C12: calculated and measured

rock-salt NaCl: calculated: PBEsol 11.34 GPa; PBE 11.84 GPa; LDA 13.02 GPa; rVV10 12.4 GPa; PBE0 12.1 GPa; HSE06 12.1 GPa; HSEsol 11.8 GPa; LAK 12.9 GPa | experiment: 12.7 GPa (NaCl type, single crystal); 12.9 GPa (cubic, 298 K)
hcp Gd (P63/mmc): calculated: HSE06 24.2 GPa; r2SCAN 26.2 GPa; LDA 28.8 GPa; PBE 22.1 GPa; PBEsol 25.2 GPa; r2SCAN0 23.8 GPa; PBE0 24.3 GPa; r2SCANh 25.7 GPa | experiment: 24.99 GPa (hexagonal, single crystal, 298 K)
neodymium gallium garnet (Nd3Ga5O12): calculated: r2SCAN 114 GPa | experiment: 111.5 GPa (garnet)
rock-salt YbP: calculated: BEEF-vdW 15.8 GPa; PBEsol 14 GPa; rev-vdW-DF2 15 GPa; PBE 17.1 GPa; LDA 13.2 GPa; vdW-DF-cx 13.1 GPa; r2SCAN+D4 23.6 GPa; optB86b-vdW 15.7 GPa | experiment: 150.4 GPa (NaCl structure, single crystal, Brillouin scattering)
Ba-I: calculated: PBE0 7.7 GPa; LDA 8.5 GPa; MACE-MPA-0 (machine-learned potential) 10.16 GPa; HSE06 7.1 GPa; PBEsol 7.5 GPa; PW91 7.47 GPa; revPBE 6.7 GPa; r2SCAN 6.38 GPa | experiment: 8 GPa (single crystal)
wurtzite GaN: calculated: HSE06 130.8 GPa; vdW-DF-cx 125 GPa; r2SCAN 133 GPa; BEEF-vdW 106 GPa; PBEsol 127.5 GPa; PBE0 134 GPa; PBE 111.6 GPa; r2SCAN0 145 GPa | experiment: 145 GPa (wurtzite, single crystal, bulk)
Cu2O (Pn-3m): calculated: PBEsol 125.1 GPa; rigid-ion Morse (force field) 113.9 GPa; LDA 141.5 GPa; SevenNet-0 (machine-learned potential) 105.8 GPa; PBEsol+D3 130.4 GPa; r2SCAN+D3(BJ) 125.7 GPa; r2SCAN 121.3 GPa; PBE+U 94.52 GPa | experiment: 105 GPa (cuprite, simple cubic, quoted earlier experiment); 100.3 GPa (pulse-echo); 108.6 GPa (cuprite, 293 K)
Ni3Ga (Pm-3m): calculated: SevenNet-l3i5 (machine-learned potential) 160.9 GPa; CHGNet 0.3.0 (machine-learned potential) 164.1 GPa; r2SCAN 170 GPa; r2SCAN+rVV10 172.6 GPa; MACE-MPA-0 (machine-learned potential) 140.5 GPa; PBEsol 175.3 GPa; PBE 150.3 GPa | experiment: 123.2 GPa (rectangular parallelepiped resonance)
Sr(NO3)2 (Pa-3): calculated: revPBE+D3 24.9 GPa; r2SCAN 31.5 GPa; PBEsol 29.2 GPa; r2SCAN+D3 33.4 GPa; HSE06 26.3 GPa; PBE 24.3 GPa; HSEsol 30.4 GPa; PBE0 26.6 GPa | experiment: 29.21 GPa (cubic, single crystal, 293 K); 29.2 GPa (at 293 K)
YAg (Pm-3m): calculated: optB88-vdW 56.49 GPa; PET-OMat-S (machine-learned potential) 47.71 GPa; WC 67.24 GPa; r2SCAN 55.7 GPa; PBE 53.28 GPa; PET-OMAD-S (machine-learned potential) 55.18 GPa; PBEsol 58.33 GPa; LDA 65.7 GPa | experiment: 54 GPa (300 K, experiment quoted from Morris et al. 2004)
α-MnAs: calculated: r2SCAN 57.7 GPa | experiment: 12.7 GPa (single crystal, inverted from compliances measured by Dörfler and Bärner)
scheelite-type SrMoO4 (I41/a): calculated: PET-OMAD-S (machine-learned potential) 60.39 GPa; PET-OMat-S (machine-learned potential) 50.93 GPa; PBEsol 61.89 GPa; LDA 79.8 GPa; r2SCAN 62.02 GPa | experiment: 59.9 GPa (tetragonal)
zinc-blende AlAs (F-43m): calculated: PBEsol 54.55 GPa; HSE06 55.1 GPa; PBE 49.04 GPa; PBE0 55.8 GPa; OFR2 56.2 GPa; r2SCAN 55.98 GPa; MACE-MPA-0 (machine-learned potential) 71.03 GPa; LDA 57.09 GPa | experiment: 57.2 GPa (zinc blende, 300 K); 57.5 GPa (zincblende)
fcc Au: calculated: WC 164.7 GPa; RPBE 114.8 GPa; r2SCAN 147.4 GPa; LDA 185.3 GPa; vdW-DF2 91.43 GPa; PBE+D3 148.7 GPa; PBE 133.1 GPa; HSE06 139 GPa | experiment: 163.1 GPa (single crystal, 300 K, adiabatic)
2H-MoSe2: calculated: PBEsol 40.3 GPa; r2SCAN 42.8 GPa; LDA 45 GPa; BEEF-vdW 35.3 GPa; r2SCAN0 47.5 GPa; PBE0 40.7 GPa; r2SCAN+rVV10 46 GPa; r2SCANh 44.7 GPa | experiment: 49 GPa (single crystal, micro-Brillouin light scattering)
rock-salt EuS: calculated: BLYP 12.8 GPa; PBEsol 8.9 GPa; HSE06 15.2 GPa; PBE 10.6 GPa; PBE0 15.4 GPa; r2SCAN 11.2 GPa; r2SCAN+D3 9.4 GPa; LDA 8.9 GPa | experiment: 11 GPa (cubic, 77 K)